DFT results

Calculations on rhombohedral Cs₄MnAs₂Cl₁₂ [R3̄m] with PBEsol yield a ΔH_f of -1.42 eV atom⁻¹.
With PBEsol, we obtain for monoclinic Pb₂Zn₂Se₃Te [Pm] an average of the 4 shortest interatomic distances from the Pb site of 3.003 Å.
Calculations on tetragonal Rb₂CuBiCl₆ [P4/mmm] with PBE yield a cell volume per atom of 30.5 A^3/atom.
Calculations on hexagonal NbN [P6₃mc] with WC (remark: doubtful: it includes the strain energy of another functional's geometry) yield an energy difference ΔE vs. the rock salt (B1) structure of 270.5 meV per atom.
Calculations on SiO2 [P6222] (-3.6% uniaxial strain along [1-100]) with PBEsol yield an average strain perpendicular to the loading direction of 1.158 %.
With SCAN, we obtain for rhombohedral MgZnSe₂ [R3̄m] (at 1.5 GPa) a cell volume per atom of 19.2 A^3/atom.
Calculations on 211 MAX phase Hf₂AlC with r²SCAN+rVV10 yield a density of states N(E) averaged over approximately E_F ± 0.2 eV of 0.281 states/eV per atom.
Calculations on cubic perovskite KTaO₃ with GW (G0W0@PBE) yield a computed band-gap energy of 3.32 eV. In the lab, it shows a band gap of 3.5 eV (perovskite, approximate).
Calculations on trigonal Mg₃CuZn₂O₆ [P3m1] with PBEsol yield a total magnetic moment per atom of 0.04 μB/atom.
With PBE, we obtain for hexagonal Cu₅Co₃ [P6̄m2] a ΔH_f of 0.42 eV atom⁻¹.
With B3PW91, we obtain for tetragonal KNbO₃ [P4mm] a computed band-gap energy of 3.15 eV.
With LDA, we obtain for tetragonal NaMgAs [P4/nmm] (uniaxially strained by -1.5% along [100]) a cell volume per atom of 21.8 A^3/atom. Experiment gives unstrained NaMgAs (P4/nmm) a volume of 23.18 Å³/atom (diffraction).